DFT results

PBEsol run on ScFeGe (I4/mmm), no spin finished: mean atomic volume = 15.7 Å³/atom
r2SCAN+rVV10+SOC run on Pb4SSe2Te (No. 160) finished: ΔEf = -0.53 eV per atom
vdW-DF-C09 run on In4GaP5 (No. 82) finished: hole effective mass (harmonic mean over directions) = 0.129 m₀
PET-OMat-S (machine-learned potential) run on Ag2Li2TiS4 (I-42m), +2% uniaxial strain along [001] finished: mean atomic volume = 21.5 Å³/atom
PBEsol run on rhombohedral lanthanum aluminium oxide (No. 167) finished: mean atomic volume = 10.8 Å³/atom [experiment: volume 11.05 Å³/atom (diffraction)]
r²SCAN run on Sr3V2O8 (C2) (remark: doubtful: it includes the strain energy of another functional's geometry) finished: ΔEf = -3.15 eV per atom
r²SCAN run on V4CdO10 (No. 38), +0.75% strain applied along the [001] axis finished: magnetization M = 0.13 μB per atom
PBEsol run on Ba2PrRuO6 (No. 123), +3% strain applied along the [100] axis (remark: doubtful) finished: near-Fermi-level density of states (DOS, window half-width ≈ 0.2 eV) = 0.639 states/eV per atom, spin polarization around the Fermi energy = 15.74 %
r²SCAN run on corundum-type V2O3 (R-3c) finished: mean atomic volume = 10.1 Å³/atom [experiment: volume 9.86 Å³/atom (diffraction)]
PBE0-1/3 run on TiSn3S8 (No. 156), -2% strain applied along the [1-100] axis finished: computed Eg^dir = 2.667 eV
optB88-vdW run on Rh3Pb2S2 (No. 166), (0001)-plane biaxial strain: -0.8% finished: mean atomic volume = 19.7 Å³/atom
r²SCAN run on Fe6In2SnPb3 (No. 44), at 9 GPa (remark: not the ground state) finished: first-shell In bond distance (max.) = 2.623 Å, change in cell volume = -9.339 %